DFT results

When TaNb3O10 in No. 6 is calculated with SevenNet-0 (machine-learned potential), the energy of mixing from Ta2O5 and Nb2O5 in the Pbam structure is 1.126 meV/atom.
We ran r2SCAN meta-GGA on the (010) surface of HfO2 in Pca21 (15.0 Å film) and found that its surface energy is 2.16 J/m2.
We ran GGA-PBE on the (11-20) surface of Cd2HgZn2S5 in R3m (8.1 Å film) and found that its ionization energy is 5.95 eV.
When BaSnF4 in P4/nmm is calculated with PBE0@PBE, the theoretical smallest direct gap is 5.236 eV.
We ran MACE-MPA-0 (machine-learned potential) on Li2ScBiS4 in No. 12 and found that its shear modulus (Hill average) is 22.04 GPa and its Young's modulus (Hill average) is 56.47 GPa.
We ran r2SCAN meta-GGA on N_i^× in hcp Mg in No. 194 (36 atoms/cell) and found that its largest shift of a host atom is 0.098 Å.
We ran GGA-PBE on GeS2 in No. 154 and found that its theoretical smallest direct gap is 1.781 eV.
We ran GGA-PBEsol on Va_P^× (site 4 of 5) in Ga2Al3P5 in No. 8 (30 atoms/cell) and found that its net spin moment of the cell is 1 μB and its largest spin moment on one atom is 0.103 μB.
We ran MACE-MPA-0 (machine-learned potential) on Mg3SeO6 in R-3 and found that its volume is 10.6 Å³/atom.
We ran GGA-PBE on InGa4As2P3 in No. 1 and found that its mean electron mass is 0.07 m_e.
When the (100) surface of WGeSi in No. 72 (film 8.0 angstroms in thickness) is calculated with DFT-LDA, the density of states within about 0.2 eV of the Fermi level is 0.659 states/eV per atom.
When a 2D sheet of YTaSe6 in No. 6 (1-layer-thick film) is calculated with r2SCAN meta-GGA (remark: doubtful), the work function is 5.70 eV.
When Sc6Al3InN10 in No. 38 is calculated with r2SCAN meta-GGA, the density is 4.667 g/cm³, the mean distance to the nearest neighbour is 2.122 Å, the lattice constant a is 4.426 Å, the lattice constant b is 4.427 Å, the lattice constant c is 21.99 Å and the mean distance from In to its 6 nearest neighbours is 2.261 Å.
When Al_In^× (site 1 of 2) in In2Ga3AlN6 in No. 156 (36 atoms/cell) is calculated with GGA-PBE, the mean outward shift of the defect site's first shell of neighbours is -0.213 Å and the largest shift of a host atom is 0.249 Å.
When K3BiO3 in No. 198 is calculated with MACE-MPA-0 (machine-learned potential), the energy of formation is -1.50 eV/atom.
We ran DFT-LDA on the (10-10) surface of trigonal Li2ZrF6 (film 4.3 angstroms in thickness) and found that its electron affinity is 2.06 eV.
When the (100) surface of Zr3Si in No. 86 (film 10.9 angstroms in thickness) is calculated with PET-MAD-S 1.6 (machine-learned potential), the surface energy is 1.97 J/m2.
When InTe in No. 194 is calculated with HSE06 hybrid DFT, the theoretical smallest direct gap is 0.942 eV. Measurements on InTe (P63/mmc) find a band gap of 2.1 eV (film, 1 layer, scanning tunnelling spectroscopy).
We ran DFT-LDA on the (110) surface of C in Fd-3m (8.8 Å film, hydrogen-capped) and found that its theoretical band gap is 2.16 eV. As measured, bulk C (diamond II, Fd-3m) has a band gap of 5.47 eV.
When CuAgBr2 in No. 115 is calculated with GFN1-xTB (tight binding), the bulk modulus is 44 GPa.
When Sc2VN3 in No. 164 is calculated with PET-MAD-S 1.6 (machine-learned potential), the lowest optical phonon at the zone centre (negative if imaginary) is 182.2 cm⁻¹.
When Va_N^× (next to 3 Si and 1 Sn) in ZrSnGeSi3N8 in No. 160 (28 atoms/cell) is calculated with r2SCAN meta-GGA, the theoretical widest gap near the Fermi level is 1.079 eV and the theoretical gap between filled and empty levels is 0.000 eV.
When the (110) surface of V2MnFe in No. 123 (film 4.0 angstroms in thickness) is calculated with r2SCAN meta-GGA (remark: doubtful), the surface energy is 3.30 J/m2.
When the (100) surface of Pb4SnSe5 in No. 139 (film 8.8 angstroms in thickness) is calculated with GGA-PBE, the surface energy is 0.24 J/m2.
When Si6C4SnGe in No. 1 is calculated with MACE-MPA-0 (machine-learned potential), the bulk modulus is 130 GPa.
When Va_La^× (5-fold site) in La5Sb3 in No. 193 (32-atom cell, La-rich growth conditions) is calculated with PET-OMat-S (machine-learned potential), the defect formation energy is 1.98 eV.
We ran PBE+D4 on beta-Ga2O3 and found that its theoretical smallest direct gap is 1.964 eV. In the lab, it shows a smallest direct gap of 4.9 eV (β, ARPES).
When LaThZn in No. 46 is calculated with r2SCAN meta-GGA, the energy of formation is -0.14 eV/atom.
We ran HSE06@PBE on the (11-20) surface of wurtzite GaAs in P63mc (12.0 Å film) and found that its theoretical smallest direct gap is 1.797 eV. In experiments on bulk GaAs (F-43m), the band gap is 1.4 eV (300 K).
We ran PET-OMat-S (machine-learned potential) on FeCo2 in No. 164 and found that its energy of formation is 0.04 eV/atom.
We ran GGA-PBE on α-Co2Si and found that its energy of formation is -0.44 eV/atom. In experiments on Co2Si (Pnma), the formation enthalpy is -27.6 kcal/mol, or -0.399 eV/atom (298 K, listed as formation energy).
When the (100) surface of TiSnO4 in No. 119 (film 5.8 angstroms in thickness) is calculated with GGA-PBE, the mean distance to the nearest neighbour is 1.932 Å, the distance between the film's outermost nuclei is 5.132 Å and the shortest distance between two atoms is 1.777 Å.